DFT results

At the HSE06 level, barium nitridoborate (P212121) shows a heat of formation of -1.1 eV/atom.

According to r2SCAN+U, SrV2O5 (Pmmn) has a ΔG(*OH) of -0.62 eV, an OER overpotential of 1.73 V, a ΔG_O* − ΔG_OH* of 0.16 eV and an abs(ΔG_O* − ΔG_OH* − 1.6 eV) of 1.44 eV.

At the r2SCAN level, BaGa2Se4 (Cccm) shows a net magnetic moment μ of 0.0 μB/atom.

According to HSE06, BaMg28Cd2ZnO32 (I4/mmm) has a net magnetic moment μ of 0.0 μB/atom.

At the r2SCAN level, ScRh3B (Pm-3m) shows a heat of formation of -0.8 eV/atom.

At the HSE06 level, Y2Se2S (Immm) shows a calculated minimum vertical gap between the valence and conduction bands of 2.33 eV and a bandgap calculated with spin–orbit coupling (SOC) of 1.78 eV.

At the r2SCAN+D4 level, Bi2GeS4 (R3m) shows a mean atomic volume of 25 Å³/atom.

At the the study of adsorption in HSE06 (starting from r2SCAN+rVV10's structures) level, the zinc-blende beryllium telluride(110) surface (slab: large) shows an adsorption energy E_ads of H2O calculated with the HSE06 hybrid functional of -1.13 eV.

At the PBEsol level, La4PdCu3 (Pmm2) shows a net magnetic moment μ of 0.0 μB/atom.

According to HSE06, KBaPSe4 (Pnma) has a calculated band gap of 2.0 eV.

According to HSE06, Ge (P43212) has a calculated minimum vertical gap between the valence and conduction bands of 0.96 eV.

At the r2SCAN level, Ca3Au2Pb3 (P-62m) shows a shear elastic modulus of 23 GPa and an E of 59 GPa.

At the PET-MAD level, the 4Hb-tantalum disulfide(0001) surface shows a MLIP molecular adsorption energy of H2 (MLIP-relaxed structures) of -0.10 eV.

At the r2SCAN+rVV10 level, RaLaAuS3 (Cmcm) shows a shear elastic modulus of 27 GPa and an E of 68 GPa.

At the r2SCAN level, Al4As3N (P-43m) shows a heat of formation of -0.6 eV/atom.

At the HSE06 level, zirconium germanate (P-421m) shows a calculated minimum vertical gap between the valence and conduction bands of 4.32 eV and a bandgap calculated with spin–orbit coupling (SOC) of 4.31 eV.

At the an optimally tuned hybrid with spin-orbit coupling level, Bi4Si3O12 (I-43d) shows a calculated band gap of 5.6 eV. In experiments on it, the optical gap is 4.35 eV (single crystal, transmission cut-off wavelength).

According to r2SCAN, Ga2GeO4(OH)2 (Pna21) has a mean atomic volume of 9 Å³/atom.

According to r2SCAN+rVV10, the ZnInGaS4(101) surface (I-4) (remark: may be polar) has an E_surf of 0.7 J/m2.

At the r2SCAN level, the Sr7ZnAl12O24Se2(11-20) surface (R3m) (remark: perhaps lowered by a distortion) shows an E_surf of 1.5 J/m2.

At the r2SCAN level, Ga2V3O8 (P63mc) shows a site magnetic moment (max.) of 1.31 Bohr magnetons, a μ_0M_s of 0.00 T and a ferromagnetic stabilization energy relative to the lowest competing magnetic order of -8 meV per magnetic atom.

At the r2SCAN+rVV10 level, WC-type molybdenum monocarbide shows a net magnetic moment μ of 0.0 μB/atom.

At the r2SCAN level, ScNiRu (Imma) shows a net magnetic moment μ of 0.0 μB/atom.

At the r2SCAN level, Nb2SnC MAX phase (P63/mmc) shows a calculated density of 8.25 g/cc, a formation energy ΔEcp relative to the most competing phases of -34 meV/atom, a cohesion energy of 6.40 eV/atom and an electronic DOS g(EF) of 0.41 per eV per atom. As measured, it has a density of 8.4 g/cm³.